Simulation summary

We ran r²SCAN on Hf2SbZr (I-4, No. 82) and found that its volume per atom is 22.5 A^3/atom.

When AsKRh (P4/nmm, No. 129) is calculated with r²SCAN+rVV10, the volume per atom is 27.8 A^3/atom.

We ran r²SCAN+rVV10 on AgAlS2 (R-3m) and found that its volume per atom is 19.4 A^3/atom. As measured, AgAlS2 (P3m1) has a volume of 18.14 Å³/atom (diffraction).

We ran r²SCAN+rVV10 on AsAuK2 (Cmcm, No. 63) and found that its volume per atom is 28.6 A^3/atom.

When hexagonal zinc selenide is calculated with r²SCAN, the volume per atom is 22.8 A^3/atom. When it is measured, the volume is 22.39 Å³/atom (diffraction).

We ran r²SCAN on Br2FLu (Immm, No. 71) and found that its volume per atom is 28.5 A^3/atom.

When Rb3LuF6 (P21/c) is calculated with r²SCAN, the volume per atom is 19.5 A^3/atom.

When KO8S2Sc (C2/m, No. 12) is calculated with r²SCAN, the volume per atom is 14.8 A^3/atom.

When F6GaK2Li (Fm-3m, No. 225) is calculated with r²SCAN, the volume per atom is 12.4 A^3/atom.

When Sb5Te4 (C2/m) (no spin) is calculated with r²SCAN, the volume per atom is 33.9 A^3/atom.

We ran r²SCAN on CaF27Lu6Rb7 (Immm, No. 71) and found that its volume per atom is 19.8 A^3/atom.

We ran r²SCAN on BaZrP2 (R-3m) and found that its volume per atom is 25.0 A^3/atom.

We ran r²SCAN on Be2CuNi2Si (P-3m1, No. 164) and found that its volume per atom is 9.8 A^3/atom.

We ran r²SCAN+rVV10 on Ag2InS2I (Pnma) and found that its volume per atom is 25.9 A^3/atom.

When Rh2IrPt4Cu2 (I4mm) is calculated with r²SCAN+rVV10, the volume per atom is 13.8 A^3/atom.

When BiInSSe2 (R3m, No. 160) is calculated with HSE06+D3, the volume per atom is 24.6 A^3/atom.